Calculated properties

Calculations on BaLaNiO4 (space group Cmcm) with PBE+U yield a max. atomic spin moment ms of 1.470 μB. Calculations on GdFeO3-type BaZrS3 (ε_biax = +2% in the (100) plane) with PBEsol (remark: doubtful) yield a mean high-frequency relative permittivity of 8.173 and a directionally averaged long-wavelength refractive index of 2.859. Calculations on Ag2HgO2 (space group I4/mmm) with PBEsol (remark: without LO-TO splitting) yield an ω_max(Γ) of 474 cm-1. With PBEsol, we obtain for B6N5P (space group Cm, No. 8) a compression modulus of 316 GPa. With LDA, we obtain for AlVTe4 (aluminum vanadium telluride) (space group P-6m2, No. 187) a density of states N(E) averaged over approximately EF ± 0.2 eV of 0.704 states/eV per atom, a spin polarisation near the Fermi level of -27.31 % and a max. atomic spin moment ms of 0.702 μB. With PW91, we obtain for intermetallic CoPdNi (space group P3m1, No. 156) a total magnetic moment per atom of 0.92 μB/atom. With r2SCAN, we obtain for SnMgSi2O6 (space group C2/c) a calculated lowest direct bandgap of 3.663 eV. With PBEsol, we obtain for WNbCo4 (space group F-43m) an enthalpy of formation of -0.10 eV atom⁻¹. With LDA, we obtain for MoSSe (space group P3m1) (+3% biaxial strain in the (0001) plane) a calculated E_gap of 0.15 eV. Measurements on MoSSe (P3m1) find a band gap of 1.96 eV (film, 1 layer, 13 K, scanning tunnelling spectroscopy). Calculations on SnGeSi2N4 (space group I-4) (at 8 GPa) with PBEsol yield a density of states N(E) averaged over approximately EF ± 0.2 eV of 0.092 states/eV per atom. With rigid-ion Morse (force field), we obtain for alpha-quartz SiO2 (space group P3221) (at 3 GPa) a volume of 11.9 Å3/atom. Experimentally, SiO2 (P3121) at ambient pressure has a volume of 12.56 Å³/atom (diffraction). Calculations on face-centered cubic Rh with LDA yield a compression modulus of 321 GPa. In the lab, Rh (Fm-3m) shows a bulk modulus of 282 GPa (fcc).